DFT results

Q: What does PET-OMat-S (machine-learned potential) give for TiWGe2 (Pmm2) (remark: without LO-TO splitting)?
A: The ω_max(Γ) is 322 cm^-1.

Task: estimate the SevenNet-0 (machine-learned potential) result for rhombohedral La2 O6 Pb1 Ti1 (R-3, #148) (remark: without LO-TO splitting).
Answer: ω_max(Γ) 612 cm^-1

Q: What does MACE-MPA-0 (machine-learned potential) give for CaAl2HfO6 (P4/mmm) (remark: without LO-TO splitting)?
A: The ω_max(Γ) is 821 cm^-1.

Task: estimate the PET-OMat-S (machine-learned potential) result for trigonal Al1 Ga1 P1 Sb1 (P3m1, #156) (remark: without LO-TO splitting).
Answer: ω_max(Γ) 407 cm^-1

In the lab, S2 W1 (P63/mmc) shows a highest zone-centre phonon of 438.3 cm⁻¹ (powder, 300 K, infrared reflectance).
Q: What does GFN1-xTB (tight binding) give for hexagonal S2 W1 (P63/mmc, #194) (remark: without LO-TO splitting)?
A: The ω_max(Γ) is 450 cm^-1.

Task: estimate the PBEsol result for a 2D sheet of P (uniaxial strain of +0.8% parallel to the shortest primitive vector) (remark: without LO-TO splitting).
Answer: ω_max(Γ) 460 cm^-1

Q: What does PBE give for tetragonal Lu1 O4 Ta1 (P-4m2, #115) (remark: without LO-TO splitting)?
A: The ω_max(Γ) is 648 cm^-1.

Q: What does PBE give for a sheet of CdCl2 (remark: without LO-TO splitting)?
A: The ω_max(Γ) is 223 cm^-1.